Measurements on CsLu7Se11 (Cmce) find a = 15.849, b = 13.858, c = 19.509 Å (293 K, diffraction, on the paper's own axes). Within r²SCAN0, CsLu7Se11 [Cmce] is found to have a lattice constant a of 15.994 Å, a lattice constant b of 13.911 Å and a lattice constant c of 19.586 Å.
Experiment gives Bi2Te3 (R-3m) a = 4.384, c = 30.45 Å (rhombohedral, X-ray powder diffraction). rhombohedral Bi2Te3 was studied in revPBE+D3, where its lattice constant a equals 4.352 Å and its lattice constant c equals 30.057 Å.
When Hf2SnC (P63/mmc) is measured, a = 3.3, c = 14.4 Å. Hf2SnC MAX phase [P63/mmc] was studied in HSEsol, where its lattice constant a equals 3.291 Å and its lattice constant c equals 14.431 Å.
Experimentally, UN (Fm-3m) has a = 4.89 Å (rocksalt, 300 K). rock-salt UN was studied in rev-vdW-DF2, where its lattice constant a equals 4.848 Å.